With DFT-PBEsol, we obtain for AgPdSc4 [Cmmm] a bulk modulus K of 74 GPa.
With DFT-PBEsol, we obtain for GeTe [P63/mmc] a bulk modulus K of 52 GPa. As measured, GeTe (R3m) has a bulk modulus of 35 GPa (synchrotron powder XRD in a diamond anvil cell).
With SevenNet-0 (machine-learned potential), we obtain for SrZn2Al2 [I4/mmm] a bulk modulus K of 56 GPa.
Calculations on SnMoScN [P-3m1] with PET-OMAD-S (machine-learned potential) yield a bulk modulus K of 132 GPa.
With PET-OMAD-S (machine-learned potential), we obtain for TaNbAs2P2 [Cm] a bulk modulus K of 141 GPa.
Calculations on In5AuSc [P4/mmm] with DFT-PBEsol yield a bulk modulus K of 68 GPa.
With DFT-PBEsol, we obtain for CaSiTeO6 [P312] a bulk modulus K of 123 GPa.
With MACE-MPA-0 (machine-learned potential), we obtain for Pt2Cu3 [C2/m] a bulk modulus K of 171 GPa.
With PET-MAD-S 1.6 (machine-learned potential), we obtain for TiSiO4 [Cmmm] a bulk modulus K of 255 GPa.
With PET-MAD-S 1.6+D3(BJ) (machine-learned potential), we obtain for LiTaRuSn [F-43m] a bulk modulus K of 184 GPa.
With PET-MAD-S 1.6 (machine-learned potential), we obtain for GaAgHf4 [I422] a bulk modulus K of 108 GPa.
Calculations on Al3In2Sc2N7 [R3m] with DFT-PBEsol yield a bulk modulus K of 218 GPa.